First-principles data

monoclinic Ga3AlN3As in Cm, In_Al (site 1 of 2), 1 out of 4 by r²SCAN → unit-cell edge length a 22.87 Å, b 3.396 Å, lattice constant c 5.846 Å, average distance from the dopant site to its 4 nearest neighbors 2.178 Å, change in average atomic volume 2.257 %
rhombohedral Pd4Ga3Ge in R3, Pb_Ga, 1 out of 12 by PBEsol → density of states within about 0.4 eV of the Fermi energy 0.265 states/eV per atom
InB5P3As3 in Cm, Te substituting for As (next to 3 B and 1 In), 1 in 9 by vdW-DF → density of states within about 0.4 eV of the Fermi energy 0.186 states/eV per atom
CaCu4Al8 in C2/m, Hg substituting for Al (14-fold site), 1 in 16 by r2SCAN+SOC → density of states within about 0.4 eV of the Fermi energy 0.217 states/eV per atom
Ta5Ti3C8 in R3m by LDA → density of states within about 0.4 eV of the Fermi energy 0.294 states/eV per atom
tetragonal TiIrCo6 in P4/mmm, Ag_Ir, 1 out of 4 by PBEsol → density of states within about 0.4 eV of the Fermi energy 1.452 states/eV per atom, spin polarization near EF -15.82 %, net spin magnetization integrated over the cell 20.59 μ_B, maximum atom-resolved spin moment 1.017 μ_B
triclinic ZrSe2Br2 in P-1 by r2SCAN+D3(BJ) (remark: doubtful) → effective mass of electrons 2.13 m0
chalcopyrite-type CuPN2, Cr_P, 1 out of 8 by r2SCAN+rVV10 → substitution energy 0.0 eV
tetragonal Pt5Zn4Ga(101) surface in P4/mmm, 8.4 Å slab by MGGAC (remark: doubtful: the cells may differ in a second way, such as a distortion that only some of them made, so their differences needn't come from the stated change) → work function Φ 4.9 eV
orthorhombic ordered Ga0.5Al0.5N(100) surface in Pca21, 5.4 Å slab by HSE06@PBE → calculated lowest direct bandgap 3.604 eV
Ba2HgPSb in P-1, neutral O interstitial, 30-atom cell by evGW0@r2SCAN → calculated widest band gap in the vicinity of the Fermi level 0.732 eV, calculated electronic gap between occupied and empty levels 0.732 eV
trigonal CaMgZn2Al2 in P-3m1, Ag_Zn, 1 out of 12 by mBEEF → density of states within about 0.4 eV of the Fermi energy 0.367 states/eV per atom
ScNi2B2C, slab model of the (100) surface, ~8 Å thick, indexed on the ordered crystal's axes by PBEsol → work function Φ 4.5 eV
TiPd2Sn, (100) film, about 8 Å thick ({110} on the underlying tetragonal axes) by HISS → work function Φ 4.4 eV
orthorhombic AgCNS in Pnnm, Au_Ag, 1 out of 8 by TPSSh → calculated widest band gap in the vicinity of the Fermi level 3.479 eV, calculated electronic gap between occupied and empty levels 3.479 eV; vs measured: AgCNS (C2/c): band gap 3.4 eV (powder, nanostructure, diffuse reflectance)
monoclinic SnGe4Si in Cm by optB88-vdW → calculated electronic gap between occupied and empty levels 0.068 eV
monoclinic ordered In0.625Ga0.375Te0.25Se0.75 in Cm, freestanding sheet, 2 layers thick by LDA (remark: doubtful) → E_vac − E_VBM 5.6 eV
RbKNa2Se2 in P4mm by r²SCAN → V/N 30 Å^3/atom
orthorhombic Pb3S2Se(100) surface in Immm, 6.3 Å slab by HSEsol+SOC → calculated energy band gap 0.0 eV
cubic KTaO3, W_K, 1 out of 8 by PBEsol (remark: doubtful: the moment doesn't fit the electron count, so bands are partly filled on this k-mesh) → net spin magnetization integrated over the cell 3.74 μ_B, maximum atom-resolved spin moment 2.712 μ_B
monoclinic ordered AlAs0.6Sb0.4 in Cm, Si_As (site 1 of 2), 1 out of 15 by LAK (remark: doubtful: it includes the strain energy of another functional's geometry) → substitution energy 1.9 eV
tetragonal WMo2Co2 in I4mm by HSE06 → density of states within about 0.2 eV of the Fermi energy 0.421 states/eV per atom, spin polarization near EF -11.97 %, maximum atom-resolved spin moment 1.690 μ_B
Mg2Si in P4/nmm, (100) surface, 6.2 Å film by sX-LDA → work function Φ 4.1 eV
monoclinic TaW3S7Se in Pm, Cu_i[0], 24-atom cell, μi = μi(pure element) by optB88-vdW (remark: doubtful: it includes the strain energy of another functional's geometry) → E_form 0.3 eV